Simulation summary

According to r2SCAN, wurtz-stannite Ag2CdSiS4 (biaxial ε∥ = -2.4%, (010) plane) has a calculated smallest direct gap of 1.519 eV. As measured, unstrained Ag2CdSiS4 (Pmn21) has a band gap of 2.56 eV (powder, diffuse reflectance).

According to PBEsol, KNaCa2F2Br4 in Amm2 has an electron effective mass of 0.38 electron masses.

According to HSE06, Eu1 Pt1 Si1 Sn2 in I4mm has a lowest optical phonon at the zone centre (negative if imaginary) of 71.43 cm⁻¹.

According to r2SCAN, La2NiO2 in I4/mmm has a volume of 20.3 Å³ per atom.

At the PET-MAD-S 1.6 (machine-learned potential) level, YAlWO6 in P312 shows an elastic constant C44 of 82.59 GPa, a Poisson's ratio (Hill average) of 0.288, a longitudinal speed of sound in a polycrystal of 6.660 km/s, a transverse speed of sound in a polycrystal of 3.636 km/s and an elastic Debye temperature of 531.4 K.

At the r²SCAN-L level, Ag1 Sn1 Y2 in Fm-3m shows a formation energy of -0.52 eV per atom.

At the rVV10 level, In2 S1 Se1 Te1 in P21/m shows a volume of 27.7 Å³ per atom.

At the vdW-DF-C09 level, PdSi2 in Fm-3m shows a formation energy of -0.18 eV per atom.

According to HSE06, MoSi2-type FeAl2 in I4/mmm has a calculated smallest direct gap of 1.695 eV.

According to LDA, Al3 In1 P3 Sb1 in P3m1 has a formation energy of -0.36 eV per atom.

According to LDA, Ir1 Mg2 Ni1 in Fm-3m has a calculated band gap of 0.00 eV.

At the LDA level, CsCl-type MnPd (biaxial ε∥ = -1%, (110) plane) (remark: not the ground state; doubtful) shows a mean Fermi velocity of 4.265 10⁵ m/s.